1. Zr₃₀Ag₅In₁₂Ga (001) in I422: GGA-PBEsol surface energy 1.55 J/m2
2. AlTa₃N₄ in P6₃/mmc: r²SCAN shear modulus 253 GPa, Young's modulus 608 GPa
3. BeAu₂O₃(OH)F in P2₁/m: r2SCAN+rVV10 bulk modulus 89 GPa
4. K₂Ti₅N₇ in R3̄m: r²SCAN density 4.33 g/cm³, cohesive energy 5.67 eV/atom, states at Fermi level 0.17 per eV per atom
5. Sr₇Ag₇CuCd(AsO₄)₈ in Cm: r2SCANh volume 14.6 Å³/atom
6. La₅Th₃Ge₆ (101̄0) in R3: r²SCAN surface energy 1.05 J/m2
7. Ba₅Bi₂Te₂ in R3: HSE06 calculated least direct gap 1.60 eV, calculated band gap with spin-orbit coupling 1.13 eV
8. A-Nd₂O₃ (011̄1): r²SCAN adsorption energy of whole CH4 in r2SCAN -0.18 eV
9. BiW₂Se₄Br₃ in P312: r²SCAN volume 28.0 Å³/atom
10. Pa2GeO6 in P21/m: r2SCAN+rVV10 volume 14.7 Å³/atom
11. ScPt5Ga2 in Pbam: r²SCAN density 15.47 g/cm³, energy above competing phases 134 meV/atom, cohesive energy 5.54 eV/atom, states at Fermi level 0.28 per eV per atom
12. CoNi₂₃Ga₁₂Sb₁₂ in C2/m: r2SCAN+rVV10 formation energy -0.28 eV/atom
13. AgGa₅S₈ in P4̄2m: r2SCAN+rVV10 net magnetic moment 0.00 μB/atom
14. CaNiPd4Zn4 in P4/m: r²SCAN shear modulus 42 GPa, Young's modulus 112 GPa
15. Magnéli phase V₅O₉: r²SCAN largest atomic moment 1.29 μB, magnetisation 0.58 T, size of the spin polarisation at Fermi level 100 %, lead of parallel spins over the best other order 18 meV per magnetic atom
16. Pd8Au7In3 in Amm2, (115) surface: r2SCAN+rVV10 surface energy 1.61 J/m2
17. CaHo₄N₄ in P2/m: r²SCAN (remark: 4f moments left out; the magnetic order is undecided) net magnetic moment 0.06 μB/atom
18. B2 CoGa: r²SCAN shear modulus 93 GPa, Young's modulus 238 GPa
19. Zn₃Ga₄Al₃Ge₃N₁₃ in C222₁: r²SCAN density 5.49 g/cm³, energy above competing phases 10 meV/atom, cohesive energy 4.59 eV/atom
20. CrTi23O48 in Cm, (001) surface, on: anion: r²SCAN adsorption energy of H on an anion -1.54 eV
21. YCu2ScTe4 in P2/m: HSEsol volume 26.6 Å³/atom
22. MgCdHfS₄ (001) in Imma: r2SCAN+rVV10 surface energy 0.78 J/m2
23. Ba2LaW2N6 in I4/mmm: r²SCAN volume 15.8 Å³/atom
24. Ruddlesden–Popper Sr₃Ti₂O₇: HSE06 volume 12.8 Å³/atom; vs expt.: volume = 12.92 Å³/atom (diffraction)